Computed values

* stannite Cu₂FeSnS₄: WC (remark: not the ground state) net moment 0.46 μB/atom
* fct FePt: SCAN+rVV10 net moment 1.74 μB/atom; vs experimental value: net moment 1.7 μB/atom
* NpSO5, sheet, +3.6% biaxial strain in its plane: N12 net moment 0.14 μB/atom
* pyrite-type MnTe₂: r2SCAN net moment 1.65 μB/atom
* tetragonal rutile VO₂, [110]–[001] shear strain: +1.2%: PBEsol net moment 0.33 μB/atom
* Pt3Fe2Co (Pmm2): r2SCAN net moment 1.54 μB/atom
* UAsSb (No. 129): HSE06 net moment 0.00 μB/atom
* RuCo₅ (No. 65): r2SCAN net moment 1.82 μB/atom
* NaBaVF₆ (No. 149), biaxially strained by +1% in the (0001) plane, cell otherwise fixed: LDA net moment 0.22 μB/atom
* MnAu₃Cu (No. 15): PBEsol net moment 0.81 μB/atom
* MgCr5S8 (F-43m): r²SCAN-L net moment 1.14 μB/atom
* TaMnRh6 (P4/mmm): PBEsol net moment 0.36 μB/atom